{"compound": "BaGdAgTe3", "space_group": "Cmcm", "method": "r2SCAN", "volume [Å³/atom]": 33}
{"compound": "Tm2TiO5", "space_group": "Cmcm", "method": "r2SCAN", "volume [Å³/atom]": 14}
{"compound": "rhombohedral Bi₂Te₃", "space_group": "R3̄m", "method": "r2SCAN+D4", "volume [Å³/atom]": 35, "observed": "volume 33.87 Å³/atom (diffraction)"}
{"compound": "Sc₂In₄O₉", "space_group": "P3̄c1", "method": "r2SCAN+rVV10", "volume [Å³/atom]": 12}
{"compound": "MgHgSn₂P₄", "space_group": "I4̄", "method": "r2SCAN", "volume [Å³/atom]": 25}
{"compound": "Nb₃W", "space_group": "Fm3̄m", "method": "r2SCAN", "volume [Å³/atom]": 17}
{"compound": "La₄Au₂O", "space_group": "Fd3̄m", "method": "r2SCAN+rVV10", "volume [Å³/atom]": 25}
{"compound": "rhombohedral Bi", "space_group": "R-3m", "system": "no spin", "method": "r2SCAN+rVV10", "volume [Å³/atom]": 36, "observed": "Bi (R-3m): volume 34.99 Å³/atom (4 K, diffraction)"}
{"compound": "Sr₆Pb₂O", "space_group": "P2₁/c", "method": "r2SCAN+rVV10", "volume [Å³/atom]": 33}
{"compound": "NaNd₃GeS₇", "space_group": "P6₃", "method": "HSE06", "volume [Å³/atom]": 22}
{"compound": "BaAs₂", "space_group": "Pc", "method": "r2SCAN+rVV10", "volume [Å³/atom]": 29, "observed": "volume 28.99 Å³/atom (diffraction)"}
{"compound": "Pb31MnSe32", "space_group": "Pm-3m", "method": "r2SCAN+rVV10", "volume [Å³/atom]": 29}
{"compound": "Sc₂TaC₂", "space_group": "C2/c", "method": "r2SCAN", "volume [Å³/atom]": 15}
{"compound": "Bi₂Ir₂O₇ pyrochlore", "method": "r2SCAN+rVV10", "volume [Å³/atom]": 12}
{"compound": "Cu2HgS3", "space_group": "Imm2", "method": "r2SCAN", "volume [Å³/atom]": 20}
{"compound": "Ca₁₂Fe₈Zr₈SnSi₃O₄₈", "space_group": "I4̄", "method": "r2SCAN+U", "volume [Å³/atom]": 13}
{"compound": "ZrCu₃Si₂", "space_group": "C2/m", "method": "r2SCAN", "volume [Å³/atom]": 14}
{"compound": "Ag₂InBSe₄", "space_group": "I4̄", "method": "r2SCAN", "volume [Å³/atom]": 23}
{"compound": "fergusonite DyNbO₄", "method": "r2SCAN", "volume [Å³/atom]": 12}
{"compound": "ZnAl₂GeN₄", "space_group": "Pmn2₁", "method": "r2SCAN", "volume [Å³/atom]": 11}
{"compound": "YCl", "space_group": "R3̄m", "method": "r2SCAN", "volume [Å³/atom]": 29}
{"compound": "In₂Te", "space_group": "P3̄m1", "method": "r2SCAN+rVV10", "volume [Å³/atom]": 35}
{"compound": "Cu₈RhB₈C₃₁N₃₂", "space_group": "P1", "method": "r2SCAN", "volume [Å³/atom]": 16}
{"compound": "zircon-type TaBO₄", "method": "r2SCAN", "volume [Å³/atom]": 9, "observed": "volume 8.82 Å³/atom (diffraction)"}